[PET-OMat-S (machine-learned potential)] Hf₄Co₇Ge₆ (space group Im3̄m, No. 229), neutral Co vacancy (4-fold site), 34-site supercell, all Δμ = 0 relative to the elemental phases: formation enthalpy = 1.35 eV
[GLLB-SC] Cu2O (space group Pn-3m), (111) surface, 5.0 Å film: theoretical lowest direct band-gap energy E_dir = 1.591 eV; vs observed: bulk Cu2O (cubic, Pn-3m): band gap 2.17 eV (298 K)
[Stillinger-Weber (force field)] HgZn7SeS7 (space group Pm): cell volume per atom = 20.9 A^3/atom
[PBE+D3(BJ)] rhombohedral Sb₂Se₃: cell volume per atom = 26.2 A^3/atom; vs observed: Sb2Se3 (Pnma): volume 27.09 Å³/atom (diffraction)
[WC] A-type Lu₂O₃ (space group P3̄m1, No. 164), (0001) face, 5.7 Å slab: theoretical lowest direct band-gap energy E_dir = 3.616 eV; vs observed: bulk Lu2O3 (Ia-3): band gap 5.5 eV (optical edge)
[GGA-PBE] PbCdSSe (space group R3m, No. 160), (112̄0) face, 8.5 Å slab: surface formation energy = 0.25 J/m²
[GGA-PBE] ordered Sn₀.₅Ge₁.₅SiN₄ (space group R3m, No. 160), Sb dopant on a Si site (6-fold site), substitution level 1/4 (remark: doubtful: it includes the strain energy of another functional's geometry): ΔE_sub = 4.81 eV
[GGA-PBE] Al2PAs (space group P3m1), (11-20) surface, 7.9 Å film: surface formation energy = 0.69 J/m²
[SCAN] tetragonal perovskite SrRuO₃ (space group I4/mcm, No. 140): average DOS within approximately ±0.4 eV of the Fermi level = 0.265 states/eV per atom, spin polarization near the Fermi level = -84.08 %, largest local spin magnetic moment μ_spin = 1.390 μ_B; vs observed: SrRuO3 (perovskite, Pnma): ordered moment 1.4 μB (for Ru, neutron diffraction)
[r²SCAN] GaAs, (110) face, 8.2 Å slab: theoretical band gap = 1.37 eV; vs observed: bulk GaAs (zincblende, F-43m): band gap 1.42 eV (300 K, spectroscopic ellipsometry)
[MACE-MPA-0 (machine-learned potential)] TiCrH (space group Amm2), (110) surface, 8.7 Å film: surface formation energy = 1.83 J/m²
[GGA-PBE] ordered Hf₀.₇₅Ti₀.₂₅Se₂, freestanding sheet: ionization potential = 5.40 eV
[GGA-PBEsol] Ga₂InSb₃ (space group P3m1, No. 156): cell volume per atom = 30.5 A^3/atom
[GGA-PBEsol] CuO (space group P4₂/mmc, No. 131), (101) face, 5.1 Å slab: work function = 5.74 eV; vs observed: CuO (tenorite, C2/c): work function 5.3 eV
[LAK] CoNiSi₄ (space group R3̄m, No. 166), neutral Ni vacancy, 24-site supercell, all Δμ = 0 relative to the elemental phases (remark: doubtful: it includes the strain energy of another functional's geometry): formation enthalpy = 2.71 eV
[GGA-PBEsol] Ti3Co4Al5 (space group Pm), Mn substituting for Ti (site 3 of 3), 1 in 6: ΔE_sub = 1.12 eV